Calculated properties

MoO3-II, 2D slab, 2 layers by HSE06@PBE => calculated E_gap 3.28 eV [observed: bulk MoO3 (Pnma): band gap = 2.9 eV]
MnNbAs2 (P-3m1) by DFT (PBEsol) => calculated E_gap 0.00 eV
CdTeMoO6 (P-421m), 2D slab, 2 layers by PBE+D3(BJ) => calculated E_gap 3.13 eV [observed: bulk CdTeMoO6 (tetragonal, P-421m): band gap = 3.59 eV]
Hf3SiO8 (Cmmm), (010) surface, 9.9 Å film by BLYP => calculated E_gap 2.00 eV
BaCdPF(100) surface (P4/nmm), 13.1 Å film by DFT (PBE) => calculated E_gap 1.15 eV
Mo3ReS8 (Pm), 2D slab, 1 layer by PBE+D3(BJ) => calculated E_gap 0.00 eV
Ga3Al2P4As (Cm), (010) surface, 5.8 Å film by DFT (PBEsol) => calculated E_gap 0.32 eV
Bi2O2Se (I4/mmm) by DFT (PBE) => calculated E_gap 0.39 eV
Bi3Sb3Se4Te5, 2D slab by HSE06 hybrid DFT => calculated E_gap 1.06 eV
wurtzite GaN (P63mc), (10-10) surface, 8.3 Å film by HSE06@PBE => calculated E_gap 2.83 eV [observed: bulk GaN (wurtzite, P63mc): band gap = 3.5 eV]
TaWMoS6 (Cm), 2D slab, 1 layer by r2SCAN+rVV10 => calculated E_gap 0.00 eV
Ti2Cl3Br3 (Cm), 2D slab, 2 layers by PBE+D3(BJ) (remark: doubtful: the gap is so narrow that the bands may be crossed or inverted) => calculated E_gap 0.03 eV
Ge6Si(100) surface (C2/m), 16.3 Å film, hydrogen-capped by PBE0@PBE => calculated E_gap 1.85 eV
RbF(001) surface (Fm-3m), 8.2 Å film by HSE06@PBE => calculated E_gap 6.80 eV [observed: bulk RbF (Fm-3m): optical gap = 9.5 eV (lowest absorption peak)]
SnSiO4 (P21/c), (010) surface, 6.8 Å film by HSE06@PBE => calculated E_gap 3.72 eV
Mo3Ag2(100) surface (C2/m), 6.8 Å film by DFT (PBEsol) => calculated E_gap 0.00 eV
anhydrite (CaSO4) (Cmcm), (001) facet, 7.0 Å film by DFT-LDA => calculated E_gap 5.44 eV
Sb2POCl(100) surface (P4/nmm), 5.8 Å film by DFT (PBEsol) => calculated E_gap 0.00 eV
TiGeO4(100) surface (Pmn21), 8.7 Å film by DFT (PBEsol) => calculated E_gap 2.16 eV
SnBiSbTe4 (R3m), 2D slab, 2 layers by DFT-LDA => calculated E_gap 0.41 eV
Sn2GeSeTe2(11-20) surface (P3m1), 4.3 Å film by DFT (PBEsol) => calculated E_gap 0.80 eV
AgAuIn2O4 (P-6m2) by r2SCAN meta-GGA => calculated E_gap 0.00 eV
IrCo2Ni(100) surface (P21/m), 5.1 Å film by DFT (PBE) => calculated E_gap 0.00 eV
BaSeS (Cc) by HSE06 hybrid DFT => calculated E_gap 2.07 eV
Cu, film, in (0001) orientation,, about 10 Å thick, with Au for the outermost Cu by DFT-LDA => calculated E_gap 0.00 eV
Sn2GeSe6, 2D slab by PBE+D3(BJ) => calculated E_gap 0.40 eV
NaGeN(11-20) surface (P63mc), 7.8 Å film by DFT (PBE) => calculated E_gap 0.78 eV
LuN (Fm-3m), (001) surface, 4.7 Å film by HSE06@PBE => calculated E_gap 1.71 eV [observed: bulk LuN (rock-salt, Fm-3m): band gap = 1.55 eV]
rhombohedral Bi2Se3, 2D slab, 3 layers by HSE06@PBE => calculated E_gap 0.71 eV [observed: Bi2Se3 (tetradymite-type layered, R-3m): optical gap = 0.63 eV (few layers, film, 3 layers, optical absorption)]
InS (P63/mmc), sheet, 3 layers by vdW-DF-C09 => calculated E_gap 1.19 eV [observed: bulk InS (orthorhombic, Pnnm): band gap = 1.9 eV]
omega-Zr(0001) surface (P6/mmm), 8.3 Å film by DFT (PBEsol) => calculated E_gap 0.00 eV [observed: bulk Zr (ω, P6/mmm): band gap = 0 eV (a metal, no gap)]
BiSbTe3 (P21/m) by DFT-LDA => calculated E_gap 0.28 eV